Simulation summary

| Compound | Space group | Case | Theory | Remark | Result | experiment |
|---|---|---|---|---|---|---|
| Y₂Ge₂O₇ | C2/m | - | GGA-PBE | - | theoretical Eg (direct) 4.156 eV | - |
| Sr2SnTiO6 | Pmm2 | - | SevenNet-l3i5 (machine-learned potential) | - | softest optical mode frequency at q = 0 (negative if unstable) -141.0 1/cm | - |
| MnVP₂ (manganese vanadium phosphide) | P3̄m1 | - | MACE-MPA-0 (machine-learned potential) | without LO-TO splitting | highest Γ-point phonon frequency 393 1/cm | - |
| HfTi₂Nb₃N₆ (hafnium titanium niobium nitride) | C2/m | - | SevenNet-0 (machine-learned potential) | - | volume 10.7 Å^3/atom | - |
| Pb2ZrTiO6 | I4/m | - | GGA-PBEsol | - | direction-averaged hole mass mh (harmonic mean) 0.660 m_e | - |
| Cd2AlIn3O8 | R-3m | - | LDA | - | effective mass of electrons 0.16 m_e | - |
| Ta3NbO10 | Pm | +1% uniaxial strain along [001] | HSE06@PBE | - | theoretical Eg (direct) 4.346 eV | - |
| PtAgCuIn intermetallic | Pmmm | - | LAK | - | electronic density of states near the Fermi level (within about 0.2 eV) 0.336 states/eV per atom; mean carrier speed at the Fermi energy 8.815 10⁵ m/s | - |
| K3NaCr2O8 | P-3m1 | +1% uniaxial strain along [0001] | GGA-PBEsol | doubtful | effective mass of electrons 4.87 m_e | - |
| Ba₂IrO₄ (barium iridium oxide) | I4/mmm | - | WC | - | theoretical Eg 0.00 eV | Ba2IrO4 (I4/mmm): band gap 0.11 eV (film, 295 K, optical absorption edge) |
| IrMoNi₂Si₄ (iridium molybdenum nickel silicide) | Pm | in the IrCoNi₂Si₄ lattice | GGA-PBEsol | - | electronic density of states near the Fermi level (within about 0.2 eV) 0.480 states/eV per atom | - |
| ordered Sn₀.₅Ge₀.₅O₂ | Cmmm | -3% axial strain in the [001] direction | PET-MAD-S 1.6 (machine-learned potential) | - | strain energy 11.28 meV atom⁻¹; longitudinal stress in uniaxial tension (+) or compression (−) -11.54 GPa | - |
| Ba₂ZrSnO₆ (barium zirconium tin oxide) | Fm3̄m | strained +2.4% in shear between [001] and [110] | GGA-PBEsol | - | theoretical Eg (direct) 4.200 eV | unstrained BaZr0.5Sn0.5O3 (alloy, Pm-3m): band gap 4.2 eV (UV-vis diffuse reflectance at room temperature) |
| In₂GaN₃ (indium gallium nitride) | P3m1 | strained +4.5% in shear between [11̄00] and [0001] | LDA | - | mean nearest-neighbour distance 2.025 Å; smallest first-neighbour distance of indium 2.097 Å; longest In–X distance (X = first-shell neighbor) 2.158 Å | - |
| Cu2O | Pn-3m | - | GW (G0W0@PBE) | - | theoretical Eg 1.33 eV | band gap 2.1 eV (cuprite) |
| NaCl (sodium chloride) | - | -1.5% axial strain in the [111] direction | GGA-PBEsol | without LO-TO splitting | highest Γ-point phonon frequency 174 1/cm | NaCl (Fm-3m): highest zone-centre phonon 164 cm⁻¹ (film, far-infrared transmission) |
| cubic perovskite CsCdF₃ | Pm3̄m | - | GGA-PBEsol | - | volume 17.7 Å^3/atom | - |
| Hf₃ScTi₄Si₈ (hafnium scandium titanium silicide) | Pm | +2.4% (001) biaxial strain | GGA-PBEsol | - | length of lattice vector a 6.879 Å; cell parameter along the b axis 3.757 Å; unit-cell edge length c 10.06 Å; mass density 6.364 g cm⁻³; mean nearest-neighbour distance 2.536 Å; smallest first-neighbour distance of hafnium 2.659 Å | - |
| ZnSnO₃ (zinc tin oxide) | R3̄ | in the ZnGeO₃ lattice | rigid-ion Morse (force field) | - | VRH shear modulus G 108.5 GPa; Hill-averaged Young's modulus 292.9 GPa; single-crystal elastic constant C11 477.7 GPa; single-crystal elastic constant C12 280.8 GPa; single-crystal elastic constant C13 244.3 GPa; single-crystal elastic constant C33 439.7 GPa | - |
| SnWSe4 | P2/m | - | rev-vdW-DF2 | - | volume 24.0 Å^3/atom | - |
| CoAl2 | P-3m1 | spins ferromagnetic | GGA-PBE | - | volume 13.7 Å^3/atom | - |
| BaSn₂P₂ (barium tin phosphide) | I4/mmm | - | PW91 | - | electronic density of states near the Fermi level (within about 0.2 eV) 0.455 states/eV per atom | - |
| MnNiC₂O₆ | R3̄ | - | GGA-PBEsol | - | mass density 4.151 g cm⁻³; mean nearest-neighbour distance 1.454 Å; length of lattice vector a 4.652 Å; unit-cell edge length c 14.96 Å; Ni-site bond length averaged over the 6 nearest neighbours 2.060 Å | - |
| NbWO4 | Cmmm | - | GGA-PBE | - | electronic density of states near the Fermi level (within about 0.2 eV) 0.495 states/eV per atom | - |
| In₂PI | R3̄m | at a pressure of 4.5 GPa | LAK | - | electronic density of states near the Fermi level (within about 0.2 eV) 0.417 states/eV per atom; mean carrier speed at the Fermi energy 7.136 10⁵ m/s | - |
| CaY intermetallic | Pm3̄m | -2% axial strain in the [110] direction | PET-MAD-S 1.6 (machine-learned potential) | without LO-TO splitting | highest Γ-point phonon frequency 178 1/cm | - |
| Ba₂ZrTiO₆ (barium zirconium titanium oxide) | P4mm | +1.5% (001) biaxial strain | B3LYP | - | theoretical Eg (direct) 4.286 eV | - |
| TaNbP2 | P3m1 | - | GGA-PBE | - | mass density 8.429 g cm⁻³; mean nearest-neighbour distance 2.490 Å; length of lattice vector a 3.596 Å; unit-cell edge length c 17.72 Å; P-site bond length averaged over the 6 nearest neighbours 2.552 Å | - |
| Ti₂InN MAX phase | - | - | LDA | - | volume 13.6 Å^3/atom | - |
| FeSbO₄ | Cmmm | -1.2% axial strain in the [010] direction | r²SCAN | - | longest Sb–X distance (X = first-shell neighbor) 2.009 Å; mean transverse strain ε_trans 0.184 % | - |
| Li2Pb | Fd-3m | - | GGA-PBE | - | enthalpy of formation -0.15 eV per atom | - |
| AgCu₂Al intermetallic | R3̄m | at a pressure of 16 GPa | r²SCAN | - | electronic density of states near the Fermi level (within about 0.2 eV) 0.247 states/eV per atom | - |